When rutile PbO2 is calculated with DFT-PBEsol, the atomic volume is 14 A^3/atom. When it is measured, the volume is 13.88 Å³/atom (diffraction).
We ran DFT-PBEsol on B1 PbTe and found that its atomic volume is 33 A^3/atom. As measured, it has a volume of 33.36 Å³/atom (120 K, diffraction).
When HfWTiC in P-6m2, no. 187 is calculated with DFT-r2SCAN, the atomic volume is 15 A^3/atom.
When B11 TiCu (at 3 GPa) is calculated with DFT-PBEsol, the atomic volume is 14 A^3/atom. Experiment gives TiCu (P4/nmm) at ambient pressure a volume of 14.22 Å³/atom (diffraction).
When Li3Sb in Fm-3m is calculated with PBEsol+D3(BJ), the atomic volume is 16 A^3/atom. Experiment gives it a volume of 17.75 Å³/atom (diffraction).
We ran DFT-r2SCAN on 3C-SiC (-1% uniaxial strain along [110]) and found that its atomic volume is 10 A^3/atom. As measured, unstrained SiC (F-43m) has a volume of 10.35 Å³/atom (diffraction).
We ran DFT-PBEsol on Pb2SnS3 in I4/mmm, no. 139 and found that its atomic volume is 25 A^3/atom.
When LiI in Fm-3m, no. 225 is calculated with MACE-MPA-0 (machine-learned potential), the atomic volume is 28 A^3/atom. In experiments on it, the volume is 27.00 Å³/atom (diffraction).
When rhombohedral Sb (+1% biaxial strain in the (0001) plane) is calculated with DFT-PBE, the atomic volume is 33 A^3/atom. In the lab, unstrained Sb (R-3m) shows a volume of 30.14 Å³/atom (diffraction).
We ran DFT-r2SCAN on In2BP3 in I-4m2, no. 119 and found that its atomic volume is 20 A^3/atom.
We ran DFT-PBEsol on wurtzite SiGe in P6_3mc, no. 186 and found that its atomic volume is 21 A^3/atom.
When B2 AuMg in Pm-3m is calculated with PET-OMAD-S (machine-learned potential), the atomic volume is 17 A^3/atom. When it is measured, the volume is 17.48 Å³/atom (diffraction).